Computed values

| crystal | symmetry | case | functional | remark | volume per atom [Å^3/atom] | experiment |
|---|---|---|---|---|---|---|
| Cu1 O6 Rh1 Sr3 | C2/c, no. 15 | - | r2SCAN meta-GGA | - | 13.6 | - |
| (NbxBi1−x)2O5 (x = 0.625) | C2/c, no. 15 | randomly substituted solid solution | r2SCAN meta-GGA | - | 12.6 | - |
| ScxIn1−xNbO4 (x = 0.9) | P2/c, no. 13 | randomly substituted solid solution | r2SCAN meta-GGA | - | 11.7 | - |
| Aurivillius-phase SBT | Cmc2_1, no. 36 | - | r2SCAN meta-GGA | - | 13.8 | volume = 13.63 Å³/atom (diffraction) |
| Bi4Ge0.5Sn0.5Te7 | P-3m1 | random alloy | r2SCAN+rVV10 | - | 34.0 | - |
| trilithium tantalate | P2/c, no. 13 | - | r2SCAN meta-GGA | - | 9.3 | Li3TaO4 (C2/c): volume = 9.43 Å³/atom (293 K, diffraction) |
| BCTSe | Ama2, no. 40 | - | r2SCAN+rVV10 | - | 26.1 | volume = 26.37 Å³/atom (298 K, diffraction) |
| CuV6O15 | P-1 | - | r2SCAN meta-GGA | - | 11.8 | - |
| SrHfxZr1−xO3 (x = 0.125) | I4/mcm, no. 140 | randomly substituted solid solution | r2SCAN meta-GGA | The cell didn't keep the structure that is given, since the atoms of one kind of site moved 0.37 Å together, so its values are those of a distorted form | 13.9 | - |
| ordered Cd0.2Zn0.8O | I-4m2, no. 119 | - | r2SCAN meta-GGA | - | 12.6 | - |
| ordered Mg0.5Zn0.5O | Pmc2_1, no. 26 | - | r2SCAN meta-GGA | - | 11.8 | - |
| Sr2Si5N8 | Pmn21 | - | r2SCAN meta-GGA | - | 12.1 | - |